When KTlPbI4 in #8 is calculated with r²SCAN, the volume is 44 Å³ per atom.
We ran HISS on Hf2GaSb3 in #115 (at 1.5 gigapascals) and found that its volume is 21 Å³ per atom.
When In3GaTe2SeS in #8 is calculated with r²SCAN+D3(BJ), the volume is 31 Å³ per atom.
When CuSe2 in #194 is calculated with BLYP, the volume is 23 Å³ per atom. Measurements on CuSe2 (Pnnm) find a volume of 20.40 Å³/atom (diffraction).
When half-Heusler ScAuSn in #216 is calculated with GGA-PBEsol, the volume is 22 Å³ per atom. When it is measured, the volume is 22.04 Å³/atom (diffraction).
We ran HSE on LuAlO3 in P21/m and found that its volume is 13 Å³ per atom.
When Ti3C2N in #139 is calculated with r²SCAN-L, the volume is 10 Å³ per atom.
We ran GGA-PBEsol on GaAl2As3 in #156 (under biaxial strain of -2% in the (10-10) plane) and found that its volume is 22 Å³ per atom.
We ran r²SCAN on FeIr2Rh2 in #8 (remark: not the ground state) and found that its volume is 14 Å³ per atom.
When Rh3Zn2Sb in #164 (+2% [11-20] uniaxial strain) is calculated with PET-OMat-S (machine-learned potential), the volume is 15 Å³ per atom.
When Lu2Hf2O7 in C2/m is calculated with r²SCAN, the volume is 16 Å³ per atom.
When Ba2GeO4 in I4/mmm is calculated with PBEsol+D3, the volume is 15 Å³ per atom.
We ran r²SCAN on LiLaNI in #160 and found that its volume is 24 Å³ per atom.
We ran r²SCAN on ordered Mg0.75Hg0.25S in #215 (at 1 gigapascals) and found that its volume is 23 Å³ per atom.
When ScGe2 in #63 is calculated with r²SCAN, the volume is 18 Å³ per atom.
When half-Heusler NbIrGe is calculated with optB88-vdW, the volume is 18 Å³ per atom. When NbIrGe (Pnma) is measured, the volume is 15.52 Å³/atom (diffraction).
When Pd5Mg in #189 is calculated with GGA-PBEsol, the volume is 15 Å³ per atom.
We ran r²SCAN on CsKNa2Te2 in P4mm (+1.2% biaxial strain in the (110) plane) and found that its volume is 39 Å³ per atom.
When SrIrF6 in #148 is calculated with GGA-PBEsol (remark: doubtful), the volume is 18 Å³ per atom.
When CaAl4 in I4/mmm is calculated with GGA-PBEsol, the volume is 21 Å³ per atom.
We ran r²SCAN on TiPtAg in #129 and found that its volume is 16 Å³ per atom.
When MgCd2Zn2Se5 in #44 is calculated with GGA-PBEsol, the volume is 25 Å³ per atom.
We ran GGA-PBEsol on BaS3 in #41 and found that its volume is 27 Å³ per atom. When BaS3 (P21212) is measured, the volume is 24.16 Å³/atom (diffraction).
We ran HISS on CsNa2ScCl6 in #146 and found that its volume is 29 Å³ per atom.